Simulation summary

| formula | space group | system | functional | result | measured |
|---|---|---|---|---|---|
| platinum(IV) sulfide | P2$_1$/c | gap: HSE06, wavelength: 1550, thickness: 500 | PBE with spin-orbit coupling, by independent particles and with the shift to HSE06's gap, at 1550 nm | refractive index at 1550 nm, if that lies below the direct gap with spin-orbit coupling 3.12; birefringence at 1550 nm, if that lies below the direct gap with spin-orbit coupling 0.895 | - |
| LiFe5O8 | R-3m | - | DFT-HSE06 | magnetic moment 0.36 μB/atom | Li0.5Fe2.5O4 (alloy, spinel): saturation moment per atom = 0.371 μB (0 K) |
| SrFe2O4 | P21/m | - | r2SCAN+U | volume 13.1 Å³/atom | SrFe2O4 (P21/c): volume = 14.32 Å³/atom (diffraction) |
| shandite-type Pd$_3$Pb$_2$S$_2$ | - | - | DFT-PBEsol | volume 20.1 Å³/atom | - |